Computed values

## WCo2Al3 [P4/mmm]
MS-PBEl results
density of states within about 0.2 eV of the Fermi level: 0.534 states/eV per atom

## intermetallic Ti2MoGa2 [C2/m]
r2SCAN+SOC results
volume: 16 Å³ per atom

## intermetallic Zn3Ag3Al2 [P-62m]
optB88-vdW results
density of states within about 0.2 eV of the Fermi level: 0.325 states/eV per atom

## SnGeSTe [Pm]
GGA-PBEsol results
shortest distance from Sn to its first shell of neighbours: 2.705 Å
longest distance from Sn to its first shell of neighbours: 3.177 Å

## intermetallic ZrCu2Hg [Fm-3m]
GGA-PBEsol results
lowest optical phonon at the zone centre (negative if imaginary): 131.3 cm⁻¹

## Ca3SiO [Imma], +2% (001) biaxial strain, out-of-plane dimension fixed
HSE results
calculated band gap: 0.6 eV
measured: unstrained Ca3SiO (Imma): band gap 0.87 eV (powder, diffuse reflectance)

## Mo6SiAs [Pm-3]
PET-MAD-S 1.6 (machine-learned potential) results
energy of formation: -0.2 eV per atom

## Y2AlN3 [Immm], +2.4% biaxial strain in the (010) plane
r²SCAN results
calculated band gap: 1.0 eV

## La4PAsSb2 [P2/m]
HSE results
lowest optical phonon at the zone centre (negative if imaginary): 70.63 cm⁻¹

## Ta2Nb2CN3 [Pmm2]
GGA-PBEsol results
density of states within about 0.2 eV of the Fermi level: 0.407 states/eV per atom
shear modulus (Hill average): 214.6 GPa
Young's modulus (Hill average): 530.4 GPa
Poisson's ratio (Hill average): 0.236
longitudinal speed of sound in a polycrystal: 7.322 km/s
transverse speed of sound in a polycrystal: 4.304 km/s

## In2Al2P3Sb [Amm2]
HISS results
calculated smallest direct gap: 1.622 eV

## Be2SSe [P-4m2], (100)-plane biaxial strain: -1%
vdW-DF3-opt2 results
energy relative to the unstrained cell: 2.227 meV/atom
mean in-plane stress, positive in tension: -2.033 GPa

## yttrium hafnium zirconium arsenide Y4Hf3ZrAs4 [C2/m]
r²SCAN results
volume: 22 Å³ per atom

## intermetallic Ir6Zn3Al2Ga [Immm], under +3.6% shear between [001] and [010]
SevenNet-l3i5 (machine-learned potential) results
lowest optical phonon at the zone centre (negative if imaginary): 78.37 cm⁻¹

## Cu6BSn2 [Fm-3m]
GAM results
lowest optical phonon at the zone centre (negative if imaginary): 54.55 cm⁻¹

## lithium scandium iodide LiScI4 [P2/m]
HISS+SOC results
calculated band gap: 2.7 eV

## barium magnesium bismuth fluoride BaMgBiF [P4/nmm], (001)-plane biaxial strain: -2%
PBE0 results
calculated smallest direct gap: 2.247 eV
measured: unstrained BaMgBiF (LaOAgS-type (1111) tetragonal, P4/nmm): band gap 0.9 eV (powder, diffuse reflectance)

## ZnO2 (zinc peroxide) [Pa-3], (001)-plane biaxial strain: -4.5%
AM05 results
volume: 9 Å³ per atom

## strontium iridium hydride Sr2IrH5 [I4mm], under uniaxial strain of +2.4% in the [001] direction
GGA-PBEsol results
volume: 14 Å³ per atom

## Cs2Mg4Se3S [Amm2]
GAM results
energy of formation: -0.6 eV per atom

## calcium tantalum oxide Ca2TaO4 [I4/mmm], 2 GPa
MACE-MPA-0 (machine-learned potential) results
volume: 14 Å³ per atom

## intermetallic CsRbZn2Bi2 [P4mm]
HSE results
remark: without LO-TO splitting
top optical phonon: 154 cm⁻¹

## PoTeSe4 [P2/m]
DFT-LDA results
volume: 27 Å³ per atom

## GdVO4 [I41/a]
HSEsol results
remark: without LO-TO splitting
top optical phonon: 889 cm⁻¹
measured: highest zone-centre phonon 830 cm⁻¹ (Raman)

## intermetallic AlRuGa [Cmcm], lattice fixed to that of MgRuGa
DFT-LDA results
remark: doubtful: the average over energy may be far from the value at the Fermi level itself, and can even change the other way
density of states within about 0.2 eV of the Fermi level: 0.343 states/eV per atom

## Ga2O3 (gallium oxide) [R-3], lattice fixed to that of Al2O3
r²SCAN results
mean distance to the nearest neighbour: 1.839 Å
mean distance from the Ga site to its 6 nearest neighbours: 1.940 Å

## Pt2SeS [Fmmm], under uniaxial strain of -1.5% in the [100] direction
rev-vdW-DF2 results
energy relative to the unstrained cell: 1.638 meV/atom
uniaxial stress, positive in tension: -1.741 GPa

## NaSnBr3 [Cmc21], +1.5% biaxial strain in the (010) plane
rVV10 results
volume: 33 Å³ per atom

## Zr4Pd4Li3Ag [Imm2]
HSE results
energy of formation: -0.4 eV per atom

## V3Zn4 [P6/mmm]
PET-MAD-S 1.6 (machine-learned potential) results
volume: 14 Å³ per atom

## trigonal lithium niobate, under uniaxial strain of +2.4% in the [0001] direction
PET-OMat-S (machine-learned potential) results
energy relative to the unstrained cell: 3.357 meV/atom
uniaxial stress, positive in tension: 4.195 GPa

## Ti4Te3Se [C2]
PET-OMat-S (machine-learned potential) results
shear modulus (Hill average): 59.43 GPa
Young's modulus (Hill average): 147.5 GPa
Poisson's ratio (Hill average): 0.241
longitudinal speed of sound in a polycrystal: 5.120 km/s
transverse speed of sound in a polycrystal: 2.992 km/s
elastic Debye temperature: 361.4 K